DFT results

chalcopyrite CuAlS2
functional: HSE06+D3
isotropic shear modulus: 36.1 GPa
isotropic Young's modulus: 95.6 GPa
isotropic Poisson's ratio: 0.325
elastic constant C11: 119 GPa
elastic constant C12: 73.7 GPa
elastic constant C13: 77.7 GPa

iodargyrite (AgI)
functional: BEEF-vdW
isotropic shear modulus: 4.73 GPa
isotropic Young's modulus: 13.2 GPa
isotropic Poisson's ratio: 0.396
elastic constant C11: 27.9 GPa
elastic constant C12: 18.9 GPa
elastic constant C13: 16.4 GPa
experiment: shear modulus = 4.4 GPa (β), Young's modulus = 12 GPa (β), Poisson's ratio = 0.4 (β), C11 = 29.3 GPa (β, single crystal, 298 K, constant electric field), C12 = 21.3 GPa (295 K), C13 = 19.6 GPa (β, single crystal, 298 K, constant electric field)

NdScO3 (Pnma)
functional: HSE06+D3
isotropic shear modulus: 94.0 GPa
isotropic Young's modulus: 241 GPa
isotropic Poisson's ratio: 0.282
elastic constant C11: 304 GPa
elastic constant C12: 121 GPa
elastic constant C13: 139 GPa

PrRu4P12 (Im-3)
functional: HSE06
isotropic shear modulus: 115 GPa
isotropic Young's modulus: 286 GPa
isotropic Poisson's ratio: 0.244
elastic constant C11: 334 GPa
elastic constant C12: 112 GPa
elastic constant C13: 112 GPa

Re2P (No. 62)
functional: HSE06
isotropic shear modulus: 215 GPa
isotropic Young's modulus: 532 GPa
isotropic Poisson's ratio: 0.239
elastic constant C11: 727 GPa
elastic constant C12: 223 GPa
elastic constant C13: 216 GPa

scheelite-type CaMoO4
functional: r2SCAN
isotropic shear modulus: 40.8 GPa
isotropic Young's modulus: 105 GPa
isotropic Poisson's ratio: 0.292
elastic constant C11: 152 GPa
elastic constant C12: 65.2 GPa
elastic constant C13: 50.1 GPa
experiment: shear modulus = 39.84 GPa (293 K, Hill average from single-crystal elastic constants), Young's modulus = 103 GPa, Poisson's ratio = 0.291 (293 K, Hill average from single-crystal elastic constants), C11 = 144.7 GPa (tetragonal, single crystal, 298 K), C12 = 64.8 GPa (single crystal, 293 K), C13 = 44.8 GPa (single crystal, 293 K)

wurtzite-derived BeSiN2
functional: vdW-DF3-opt2
isotropic shear modulus: 177 GPa
isotropic Young's modulus: 421 GPa
isotropic Poisson's ratio: 0.190
elastic constant C11: 501 GPa
elastic constant C12: 122 GPa
elastic constant C13: 77.0 GPa

delafossite CoPdO2 (No. 166)
functional: PBE+D3
isotropic shear modulus: 87.8 GPa
isotropic Young's modulus: 232 GPa
isotropic Poisson's ratio: 0.320
elastic constant C11: 321 GPa
elastic constant C12: 125 GPa
elastic constant C13: 140 GPa

Ba2YCu4O8 (Y124)
functional: r2SCAN+D3
isotropic shear modulus: 52.4 GPa
isotropic Young's modulus: 138 GPa
isotropic Poisson's ratio: 0.315
elastic constant C11: 294 GPa
elastic constant C12: 81.0 GPa
elastic constant C13: 114 GPa

braunite (Mn7SiO12)
functional: HSE06
isotropic shear modulus: 76.3 GPa
isotropic Young's modulus: 202 GPa
isotropic Poisson's ratio: 0.323
elastic constant C11: 286 GPa
elastic constant C12: 134 GPa
elastic constant C13: 138 GPa

AlAs
functional: PBEsol
isotropic shear modulus: 39.7 GPa
isotropic Young's modulus: 101 GPa
isotropic Poisson's ratio: 0.268
elastic constant C11: 108 GPa
elastic constant C12: 54.2 GPa
elastic constant C13: 54.2 GPa
experiment: shear modulus = 44 GPa, Young's modulus = 116 GPa, Poisson's ratio = 0.27, C11 = 120 GPa, C12 = 57.5 GPa (zincblende)

hexagonal ZnS
functional: revPBE
isotropic shear modulus: 31.8 GPa
isotropic Young's modulus: 81.8 GPa
isotropic Poisson's ratio: 0.286
elastic constant C11: 109 GPa
elastic constant C12: 46.1 GPa
elastic constant C13: 34.2 GPa
experiment: shear modulus = 33.3 GPa (single crystal), Young's modulus = 87.3 GPa (single crystal), Poisson's ratio = 0.31 (single crystal), C11 = 122 GPa (single crystal, ultrasonic), C12 = 59 GPa (single crystal, ultrasonic), C13 = 50.9 GPa

half-Heusler ZrCoSb
functional: r2SCAN0
isotropic shear modulus: 96.3 GPa
isotropic Young's modulus: 241 GPa
isotropic Poisson's ratio: 0.250
elastic constant C11: 326 GPa
elastic constant C12: 77.4 GPa
elastic constant C13: 77.4 GPa
experiment: Young's modulus = 207 GPa (sound velocities)

B4C (Cm)
functional: rVV10
isotropic shear modulus: 203 GPa
isotropic Young's modulus: 474 GPa
isotropic Poisson's ratio: 0.165
experiment: B4C (B4C type, R-3m): Poisson's ratio = 0.207; B4C (R-3m): shear modulus = 200 GPa (300 K, value depends on density), Young's modulus = 448 GPa (ceramic, hot pressed)

rock salt RbCl (No. 225)
functional: MS2
isotropic shear modulus: 8.45 GPa
isotropic Young's modulus: 21.7 GPa
isotropic Poisson's ratio: 0.282
elastic constant C11: 38.8 GPa
elastic constant C12: 5.5 GPa
elastic constant C13: 5.5 GPa
experiment: shear modulus = 7.5 GPa (cubic, 293 K, polycrystalline average calculated from single-crystal elastic data), Young's modulus = 21 GPa (cubic, polycrystal, 293 K), Poisson's ratio = 0.299 (rock salt, 298 K, Hill average from single-crystal stiffnesses, ultrasonic pulse), C11 = 36.24 GPa (cubic, single crystal, 300 K), C12 = 6.3 GPa (295 K)

Be3Mn4Si3O12S (P-43n)
functional: vdW-DF2
isotropic shear modulus: 44.8 GPa
isotropic Young's modulus: 118 GPa
isotropic Poisson's ratio: 0.317
elastic constant C11: 155 GPa
elastic constant C12: 84.3 GPa
elastic constant C13: 84.3 GPa

A15 Mo3Si (Pm-3n)
functional: r2SCANh
isotropic shear modulus: 149 GPa
isotropic Young's modulus: 380 GPa
isotropic Poisson's ratio: 0.272
elastic constant C11: 525 GPa
elastic constant C12: 155 GPa
elastic constant C13: 155 GPa
experiment: Young's modulus = 294.2 GPa (293 K), C11 = 505 GPa (single crystal, nanoindentation)

gamma-CuCl
functional: vdW-DF-cx
isotropic shear modulus: 7.69 GPa
isotropic Young's modulus: 22.1 GPa
isotropic Poisson's ratio: 0.438
elastic constant C11: 65.8 GPa
elastic constant C12: 56.2 GPa
elastic constant C13: 56.2 GPa
experiment: shear modulus = 8.78 GPa (zincblende, Hill average from single-crystal stiffnesses, ultrasonic pulse), Young's modulus = 24.8 GPa, Poisson's ratio = 0.396 (zincblende, Hill average from single-crystal stiffnesses, ultrasonic pulse), C11 = 45.4 GPa (sphalerite), C12 = 36.3 GPa (single crystal, 300 K)

K2Zn(CN)4 (No. 227)
functional: SCAN
isotropic shear modulus: 4.33 GPa
isotropic Young's modulus: 12.1 GPa
isotropic Poisson's ratio: 0.397
elastic constant C11: 27.7 GPa
elastic constant C12: 15.7 GPa
elastic constant C13: 15.7 GPa

BaZnF4 (No. 36)
functional: LAK
isotropic shear modulus: 28.2 GPa
isotropic Young's modulus: 73.8 GPa
isotropic Poisson's ratio: 0.310
elastic constant C11: 137 GPa
elastic constant C12: 44.8 GPa
elastic constant C13: 68.8 GPa

Pb (No. 225)
functional: optB86b-vdW
isotropic shear modulus: 12.3 GPa
isotropic Young's modulus: 33.9 GPa
isotropic Poisson's ratio: 0.374
elastic constant C11: 52.9 GPa
elastic constant C12: 40.6 GPa
elastic constant C13: 40.6 GPa
experiment: shear modulus = 5.59 GPa (fcc), Young's modulus = 16 GPa, Poisson's ratio = 0.44 (cast), C11 = 49.5 GPa (fcc, single crystal, 298 K), C12 = 42.3 GPa (single crystal, 298 K, adiabatic)

andradite (Ca3Fe2Si3O12)
functional: PBE+D3
isotropic shear modulus: 78.4 GPa
isotropic Young's modulus: 199 GPa
isotropic Poisson's ratio: 0.267
elastic constant C11: 256 GPa
elastic constant C12: 85.5 GPa
elastic constant C13: 85.5 GPa
experiment: shear modulus = 90 GPa (andradite garnet), C11 = 289 GPa (andradite, garnet, single crystal, 298 K, 96 mol% andradite), C12 = 92 GPa (andradite, garnet, single crystal, 298 K, 96 mol% andradite)

perovskite BaSnO3
functional: LAK
isotropic shear modulus: 105 GPa
isotropic Young's modulus: 258 GPa
isotropic Poisson's ratio: 0.224
elastic constant C11: 288 GPa
elastic constant C12: 89.9 GPa
elastic constant C13: 89.9 GPa
experiment: shear modulus = 99.9 GPa (cubic, ceramic, 298 K, about 95% dense), Young's modulus = 244 GPa (cubic, ceramic), Poisson's ratio = 0.22 (ceramic, 298 K, 95% dense, derived from measured E and G)

CsCl-type CsBr (No. 221)
functional: r2SCAN
isotropic shear modulus: 9.34 GPa
isotropic Young's modulus: 23.3 GPa
isotropic Poisson's ratio: 0.249
elastic constant C11: 30.6 GPa
elastic constant C33: 30.6 GPa
elastic constant C44: 8.2 GPa
experiment: shear modulus = 8.9 GPa (298 K, Hill average of single-crystal elastic constants, ultrasonic), Young's modulus = 23 GPa (cubic, polycrystal, 293 K), Poisson's ratio = 0.27 (isotropic value compiled from measured elastic data), C11 = 31.37 GPa (single crystal, 220 K), C44 = 7.5 GPa (CsCl type, single crystal, 298 K)